1. AuMn (Pm-3m): MACE-MPA-0 (machine-learned potential) (remark: not the ground state) energy of formation -0.04 eV per atom
2. tetragonal SrHfO3 (I4/mcm): SevenNet-l3i5+D3(BJ) (machine-learned potential) energy of formation -3.49 eV per atom [expt.: SrHfO3 (Pnma): formation enthalpy = -1784 kJ/mol (298 K, Kubaschewski's thermochemical tables)]
3. LaMnFeIr2As12 (P-1): SevenNet-0 (machine-learned potential) energy of formation -0.50 eV per atom
4. Heusler LiPd2Ge (Fm-3m): PET-OMat-S (machine-learned potential) energy of formation -0.61 eV per atom